Computed values

Cu3Mg(OH)6Cl2 [P-3m1] by BEEF-vdW => longitudinal sound velocity 4.65 km s⁻¹, transverse speed of sound 2.67 km s⁻¹, characteristic Debye temperature Θ 382 K
GaCl3 [C2/m] by optB88-vdW => E_f -1.27 eV atom⁻¹ [measured: formation enthalpy = -525 kJ/mol (298 K, thermochemical tables)]
stibnite Sb2S3 [Pnma] by GGA-PBE => longitudinal sound velocity 2.52 km s⁻¹, transverse speed of sound 1.40 km s⁻¹, characteristic Debye temperature Θ 132 K [measured: Debye temperature = 310 K (orthorhombic)]
rhenium(VII) oxide [P2₁2₁2₁] by optB86b-vdW => cell parameter a 5.454 angstrom, cell length b 12.486 angstrom, lattice constant c 15.267 angstrom [measured: a = 5.448, b = 12.508, c = 15.196 Å (diffraction, on the paper's own axes)]
BaSm₂ZnO₅ [Pnma] by RPBE => cell volume per atom 15.4 A^3/atom [measured: volume = 14.64 Å³/atom (diffraction)]
hercynite (iron aluminate) by vdW-DF2 => cell parameter a 8.313 angstrom [measured: a = 8.1 Å (spinel, 298 K)]
Ba₅In₄Te₄S₇ [Imm2] by RPBE => calculated band gap 1.29 eV [measured: band gap = 2.13 eV (optical absorption edge)]
triuranium silicide [I4/mcm] by MS2 => magnetic moment per atom 0.00 Bohr magnetons per atom
terbium phosphate [I4₁/amd] by r²SCAN0 => highest Γ-point phonon frequency including LO-TO splitting 1227 cm^-1
orthorhombic potassium sulfate by PBE0 => C33 49.0 GPa, C44 7.8 GPa, C66 17.6 GPa
Li₂In₂SiS₆ [Cc], on the r2SCAN structure by an optimally tuned hybrid with spin-orbit coupling => calculated minimum vertical gap between the valence and conduction bands 4.02 eV [measured: band gap = 3.61 eV]
CsErZnSe₃ [Cmcm] by MS2 => E_f -1.48 eV atom⁻¹
γ-Ni₃₁Si₁₂ by RPBE => C33 274 GPa, C44 57.8 GPa, C66 65.1 GPa
kyawthuite (bismuth antimonate) by HSEsol => clamped-ion dielectric permittivity ε(∞) 4.69
rock-salt silver chloride by PBE0 => calculated minimum vertical gap between the valence and conduction bands 5.14 eV [measured: smallest direct gap = 5.1 eV (roughly, at an unstated temperature, from the absorption edge)]
KOH [P21/c] by revTPSS => cell volume per atom 14.0 A^3/atom [measured: volume = 14.04 Å³/atom (diffraction)]
terbium manganite [Pnma] by GGA-PBE => static εr 23.0 [measured: static permittivity = 16.27 (single crystal, along a, 300 K, infrared reflectivity)]
full-Heusler Co₂FeGe by vdW-DF-cx => cell parameter a 5.664 angstrom [measured: a = 5.743 Å (powder X-ray diffraction)]
nickel orthosilicate spinel by optB88-vdW => E_f -1.72 eV atom⁻¹ [measured: formation enthalpy = -328 kcal/mol (spinel, 298 K)]
gallium antimonide-I by B3LYP => C33 76.5 GPa, C44 41.0 GPa, C66 41.0 GPa [measured: C44 = 43.22 GPa (single crystal, 300 K)]
NiB [Cmcm] by optB86b-vdW => cell volume per atom 8.0 A^3/atom [measured: volume = 8.02 Å³/atom (diffraction)]
brownmillerite-type dicalcium ferrite by r²SCAN+D3 => K0 141 GPa
alpha-quartz-type GaAsO4 [P3121] by optB88-vdW => K0 38 GPa
KAl₃(SO₄)₂(OH)₆ [R3̄m] by r²SCAN+D3, Reuss's bound, as under hydrostatic pressure => K0 62 GPa